Calculations on FeVO₄·H₂O (C2/c, monoclinic) with a study of an altermagnet's splitting in HSE06 (with r2SCAN+U's k-mesh correction) (remark: from a coarse k-mesh) yield a HSE06 mean altermagnetic band splitting of 0.083 eV. With DFT-r2SCAN, we obtain for Ni (nickel) a ΔE_f of 0.00 eV atom⁻¹. With DFT-r2SCAN, we obtain for Ca₃Ru₆Ga₂Ge₄ (calcium ruthenium gallium germanide) (I4/mmm, tetragonal) a ΔE_f of -0.47 eV atom⁻¹. Calculations on CoAsO4 (P21/c) (no spin) with DFT-PBE yield a theoretical density of 5.89 g/cm^3 and a cohesive energy per atom of 4.46 eV atom⁻¹. With r2SCAN+rVV10, we obtain for BaZnBi₂ intermetallic (I4/mmm, tetragonal) a modulus of elasticity in shear of 23 GPa and a tensile modulus of 59 GPa. Calculations on ordered ZrMnIn₀.₅Al₀.₅ (Cmcm, orthorhombic) with DFT-r2SCAN yield a theoretical density of 6.51 g/cm^3, a decomposition energy (negative if stable) of -6 meV atom⁻¹, a cohesive energy per atom of 4.33 eV atom⁻¹ and a D(E_F) of 0.46 per eV per atom. With DFT-HSE06, we obtain for ordered Sn₀.₈Ge₀.₂Te₀.₈Se₀.₂ (R3m, rhombohedral) a computed lowest direct bandgap of 0.45 eV. With r2SCAN+D4, we obtain for (AsCl₄)(AsF₆) (P4/n, tetragonal) a computed band gap E_g of 3.68 eV. Calculations on Pb2VF6 (Fm-3m) with DFT-HSE06 yield a computed band gap E_g of 0.08 eV. Calculations on ZrOSe (Pnma, orthorhombic) with DFT-PBE yield an atomic volume of 16.8 Å3/atom. Calculations on Al3VO6 (P-1) with r2SCAN+U yield a magnetic moment of 0.00 μB/atom. Calculations on VOsBe intermetallic (Pnma, orthorhombic) with DFT-r2SCAN yield a ΔE_f of -0.22 eV atom⁻¹. With DFT-PBE, we obtain for Tm3Pt5Al (P-62m) an atomic volume of 18.9 Å3/atom. With DFT-r2SCAN, we obtain for UTa₅Ga₄ intermetallic (P4/m, tetragonal) a theoretical density of 13.54 g/cm^3, a decomposition energy (negative if stable) of 185 meV atom⁻¹, a cohesive energy per atom of 5.82 eV atom⁻¹ and a D(E_F) of 0.58 per eV per atom. With DFT-HSE06, we obtain for BaPb₂Cl₆ (barium lead chloride) (P3, trigonal) a computed lowest direct bandgap of 4.65 eV. Calculations on PbO (lead(II) oxide) (Cmce, orthorhombic) with DFT-HSE06 yield a computed band gap E_g of 3.06 eV. In the lab, PbO (phase not stated) shows a band gap of 2.0 eV. With DFT-r2SCAN, we obtain for Ti6BAs2 (P-62m) an atomic volume of 14.8 Å3/atom. With DFT-PBE, we obtain for AuAsO₄ (C2/c, monoclinic) an atomic volume of 16.7 Å3/atom. Calculations on Cs₂SiF₆ (cesium hexafluorosilicate) (Fm3̄m, cubic) with DFT-HSE06 yield a computed lowest direct bandgap of 9.07 eV, a theoretical density of 3.69 g/cm^3 and a decomposition energy (negative if stable) of -78 meV atom⁻¹. With DFT-r2SCAN, we obtain for SiHS (P6₄, hexagonal) (NSP calculation) a theoretical density of 1.33 g/cm^3 and a cohesive energy per atom of 3.67 eV atom⁻¹. Calculations on Na₂PaF₇ (sodium protactinium fluoride) (C2/c, monoclinic) with r2SCAN+rVV10 yield a magnetic moment of 0.00 μB/atom. Calculations on Sr₂Ca₂Mn₃O₉ (strontium calcium manganese oxide) (Imm2, orthorhombic) with DFT-r2SCAN yield a magnetic moment of 0.00 μB/atom. Calculations on Ta₄RuC₃ (tantalum ruthenium carbide) (R3̄m, rhombohedral) with DFT-r2SCAN yield an atomic volume of 12.5 Å3/atom. With DFT-r2SCAN, we obtain for CsLiAu2 (Pmmn) an atomic volume of 32.4 Å3/atom. With DFT-r2SCAN, we obtain for MoOsSi (molybdenum osmium silicide) (Pnma, orthorhombic) a magnetic moment of 0.00 μB/atom. With r2SCAN+rVV10, we obtain for TlBeBr₄ (thallium beryllium bromide) (P3̄, trigonal) a theoretical density of 5.31 g/cm^3, a decomposition energy (negative if stable) of 34 meV atom⁻¹ and a cohesive energy per atom of 2.92 eV atom⁻¹. With r2SCANh, we obtain for NaAlSi (sodium aluminum silicide) (P4/nmm, tetragonal) a theoretical density of 2.10 g/cm^3 and a decomposition energy (negative if stable) of -106 meV atom⁻¹. With DFT-r2SCAN, we obtain for fcc praseodymium (Fm3̄m, cubic) an atomic volume of 36.6 Å3/atom. In the lab, it shows a volume of 34.37 Å³/atom (diffraction). Calculations on Al₂(HPO₄)(H₂PO₄)(PO₄) (P1, triclinic) with DFT-r2SCAN yield a ΔE_f of -2.35 eV atom⁻¹. With r2SCAN+rVV10, we obtain for K₂PdBr₄ (potassium tetrabromopalladate(II)) (P4/mmm, tetragonal) a theoretical density of 3.68 g/cm^3, a decomposition energy (negative if stable) of -18 meV atom⁻¹ and a cohesive energy per atom of 3.05 eV atom⁻¹. In the lab, K2PdBr4 (P4/mmm) shows a density of 3.559 g/cm³. With DFT-r2SCAN, we obtain for Fe₂F₅ (iron fluoride) (P2/m, monoclinic) a theoretical density of 4.30 g/cm^3, a cohesive energy per atom of 4.41 eV atom⁻¹ and a D(E_F) of 0.37 per eV per atom. With r2SCAN+D3, we obtain for Ca(OH)₂·5H₂O (P1, triclinic) an atomic volume of 7.2 Å3/atom.